Simulation summary

crystal	symmetry	functional	theoretical band-gap energy [eV]	experiment
Hg₂KSeBr₈	P1̄	r2SCAN+rVV10	0.58	-
Pu₂LiCs₃S₆	C2/m	HSE06	1.73	-
NiCeBaS₃	Cmcm	HSE06	0.88	-
CsAsCl6	C2/c	r2SCAN+rVV10	1.60	-
KLiCeBr6	P-31c	HSE06	2.67	-
C₁₅H₁₄ClN	Cc	HSE06	3.40	-
SrEuCN₂Br₂	Cm	HSE06	3.18	-
AgYSeS	P2₁	HSE06	1.94	-
AuPdZrSc	Pmm2	r²SCAN	0.00	-
γ-K₂CO₃	-	r²SCAN	4.57	-
Ga₅ZnLa₆	Immm	r²SCAN	0.00	-
Sc₂O₂Te	P6₃/mmc	HSE06	0.55	-
SnHg₂Se₄	I4̄	HSE06	1.01	-
La₂TeO₆	P2₁/c	HSE06	5.38	La2TeO6 (P212121): optical gap = 4.3 eV (roughly, at an unstated temperature, from a diffuse-reflectance Tauc plot, on a powder)
Heusler SnFeCo₂	-	HSE06	0.00	-
Ga₂InAg₈	C2/m	r²SCAN	0.00	-
Ba2AsI	R-3m	HSE06	1.81	-
Rh₄Mn₃Zr	Im3̄m	r²SCAN	0.00	-
CuRbF₄	P2₁/c	r²SCAN	1.01	-
ZrY₂Ge₂	P4/mbm	r²SCAN	0.00	-
LiPuSe2	R-3m	HSE06	1.32	-
NbHfN	P3m1	r²SCAN	0.00	-
PbP₇	P2₁/c	HSE06	1.34	-
PuLi₃Br₈	C2/m	HSE06	0.00	-
PaK₂F₇	C2/c	HSE06	6.36	-
Ag₅Br₈	C2/m	HSE06	0.00	-
PaAg₃F₈	I4/mmm	r²SCAN	2.45	-
Au₂Na₆O	Fm3̄m	HSE06	0.00	-
BeCsF₃	Pnma	GW (G0W0@r2SCAN)	11.51	-
Zn₂LaBaGe₂	P3̄m1	r²SCAN	0.00	-
Ca2Cu3Ga2	C2/m	r²SCAN	0.00	-
Mo₃CsO₈	P3̄m1	HSE06	2.23	-